First-principles data

Q: What does GGA-PBEsol give for the (100) surface of ZrO2 in P42/nmc (3.6 Å film)?
A: The surface energy per unit area is 0.95 J/m2.
In the lab, ZrO2 (tetragonal, P42/nmc) shows a mean surface energy of 0.9 J/m² (nanostructure, surface enthalpy, nanocrystalline samples, area from XRD crystallite size, oxide melt solution calorimetry).

Task: estimate the GGA-PBE result for O substituting for N (next to 3 Ge and 1 Zn) in ZnGeN2 in R3m (1 in 14).
Answer: a-axis lattice constant 3.259 Å, lattice parameter c 15.92 Å, doped-site bond distance d_avg, averaged over the 4 nearest neighbours 2.120 Å and ΔV_atom/V_atom 1.878 %

Task: estimate the GGA-PBEsol result for TiV₃Co₃PdSi₄ in Pm.
Answer: calculated density 6.668 g/cm^3, mean distance to the closest neighbouring atom 2.333 Å, a-axis lattice constant 6.003 Å, b-axis length 3.567 Å, lattice parameter c 6.937 Å and angle between the a and c axes of the conventional cell 91.16 deg

Q: What does GGA-PBE give for the (001) surface of Ti2NbN3 in Immm (4.5 Å film)?
A: The density of electronic states g(E) within roughly 0.2 eV on either side of the Fermi level is 0.573 states/eV per atom.

Task: estimate the GGA-PBE result for a (11-20)-oriented slab of CaMg₂Bi₂ (thickness t ≈ 10 Å).
Answer: calculated E_gap 0.64 eV

Task: estimate the GGA-PBE result for GaGe₂SbTe₅ in P3m1.
Answer: density of electronic states g(E) within roughly 0.4 eV on either side of the Fermi level 0.340 states/eV per atom

Task: estimate the rVV10 result for CuPt-ordered In₀.₅Al₀.₅P (11-20) in R3m (film 8.1 angstroms in thickness).
Answer: ionization potential (IP) 5.64 eV

Q: What does optB86b-vdW give for ordered Mo₀.₅W₀.₅Si₂ (1 0 0) in Cmmm (film 9.0 angstroms in thickness)?
A: The work function φ is 4.47 eV.

Task: estimate the PET-OMAD-S (machine-learned potential) result for substitutional Nb on the Ti site in TiW₂ in P-3m1 (1-in-9 replacement).
Answer: ΔE_sub 0.18 eV

Task: estimate the GGA-PBE result for ordered Sn₀.₅Ge₀.₅Se in R3m.
Answer: ΔH_f -0.32 eV atom⁻¹

Task: estimate the GGA-PBEsol result for pyrite-type CdS2 in Pa-3.
Answer: calculated widest gap in the density of states around E_F 1.108 eV and calculated HOMO-LUMO gap 1.108 eV

Q: What does r²SCAN give for the (100) surface of PtPb4 in P4/nbm (6.7 Å film) (remark: doubtful: it includes the strain energy of another functional's geometry)?
A: The surface energy per unit area is 0.34 J/m2.

Task: estimate the GGA-PBEsol result for substitutional Ag on the Mo site in Ta₂W₂Mo in R3m (1-in-7 replacement).
Answer: a-axis lattice constant 4.524 Å, lattice parameter c 13.81 Å, doped-site bond distance d_avg, averaged over the 8 nearest neighbours 2.788 Å and ΔV_atom/V_atom 0.398 %

Task: estimate the GGA-PBEsol result for KAgO₂ (0 1 0) in P2₁/c (film 5.6 angstroms in thickness).
Answer: surface energy per unit area 0.78 J/m2

Task: estimate the GGA-PBE result for silver aluminum disulfide (11-20) in P3m1 (film 8.7 angstroms in thickness).
Answer: electron affinity (EA) 4.44 eV

Q: What does MACE-MPA-0 (machine-learned potential) give for HfNbC2 in R-3m?
A: The ΔH_f is -0.82 eV atom⁻¹.

Task: estimate the rigid-ion Morse (force field) result for ordered Ba₀.₇₅Sr₀.₂₅SnO₃ in P-42m (remark: doubtful).
Answer: Debye temperature (elastic) 499.3 K

Q: What does optB86b-vdW give for TiWSi₄ (1 1 0) in F222 (film 4.0 angstroms in thickness)?
A: The density of electronic states g(E) within roughly 0.2 eV on either side of the Fermi level is 0.585 states/eV per atom.

Q: What does rev-vdW-DF2 give for substitutional Bi on the Se site (site 1 of 4) in TaMoSe₄ in P-3m1 (12.5% Bi doping) (remark: doubtful: the average over energy may be far from the value at the Fermi level itself, and can even change the other way)?
A: The density of electronic states g(E) within roughly 0.4 eV on either side of the Fermi level is 0.295 states/eV per atom.

Q: What does PET-OMat-S (machine-learned potential) give for InGa₂PAs₂ (11-20) in P3m1 (film 8.2 angstroms in thickness)?
A: The surface energy per unit area is 0.47 J/m2.

Task: estimate the GGA-PBEsol result for Fe₂AlB₂ MAB phase (1 0 0) (film 5.8 angstroms in thickness).
Answer: calculated E_gap 0.00 eV
As measured, bulk Fe2AlB2 (Cmmm) has a band gap of 0 eV (metallic, no gap).

Q: What does GGA-PBEsol give for substitutional As on the C site (site 5 of 5) in C₅Si in P3m1 (in-plane biaxial strain of +0.75%, (0001) orientation (pseudocubic {111}), 1-in-45 substitution)?
A: The a-axis lattice constant is 2.735 Å, the lattice parameter c is 6.857 Å, the doped-site bond distance d_avg, averaged over the 3 nearest neighbours is 1.905 Å and the ΔV_atom/V_atom is 1.692 %.

Q: What does GGA-PBEsol give for rock-salt scandium monosulphide (1 1 0) in Fm-3m (film 5.5 angstroms in thickness)?
A: The density of electronic states g(E) within roughly 0.2 eV on either side of the Fermi level is 0.637 states/eV per atom.

Task: estimate the PET-OMat-S+D3(BJ) (machine-learned potential) result for a two-dimensional (2D) nanosheet of ordered GaTe₀.₅Se₀.₅ in P6₃mc (thickness 1 layer).
Answer: cleavage energy 0.30 J/m2

Q: What does MACE-MPA-0+D3(BJ) (machine-learned potential) give for ordered CsPbBr₁.₅Cl₁.₅ in Fmmm?
A: The ΔH_f is -1.64 eV atom⁻¹.

Task: estimate the revTPSS result for Li2PdH4 in I4/mmm.
Answer: calculated widest gap in the density of states around E_F 1.433 eV and calculated HOMO-LUMO gap 1.433 eV

Q: What does HSE give for a two-dimensional (2D) nanosheet of ordered CrSiTe₂.₅S₀.₅ (remark: doubtful)?
A: The electron affinity (EA) is 4.47 eV.

Task: estimate the PBE+D4 result for substitutional Al on the Zn site in zinc silicon nitride in R3m (biaxially strained by +0.8% in the ordered crystal's own (0001) plane, 1 out of 7).
Answer: calculated widest gap in the density of states around E_F 0.960 eV and calculated HOMO-LUMO gap 0.000 eV

Q: What does GGA-PBEsol give for a neutral vacancy on the Ge sublattice in β-germanium(IV) nitride in P6₃/m (supercell size: 28 atoms, chemical potential limit: N-rich)?
A: The E_f is 8.98 eV.

Q: What does GGA-PBEsol give for CoFe in P4/mmm (at a (001) biaxial strain of -3.6%)?
A: The density of electronic states g(E) within roughly 0.4 eV on either side of the Fermi level is 0.819 states/eV per atom, the spin polarisation of the electronic states near the Fermi level is -55.51 % and the highest spin magnetic moment among all atomic sites is 2.639 μB.
In the lab, unstrained Fe0.5Co0.5 (B2, Pm-3m) shows an ordered moment of 3 μB (for Fe, ordered alloy, approximate value, polarised neutron diffraction).

Q: What does r²SCAN+D3(BJ) give for Ga₃Te₂S in C2/m?
A: The volume is 28.2 Å3/atom.

Task: estimate the DFT-LDA result for substitutional Mg on the Ti site (site 2 of 2) in ordered Hf₀.₂₅Ti₀.₇₅Si₂ in C222 (1-in-6 replacement).
Answer: ΔE_sub 2.77 eV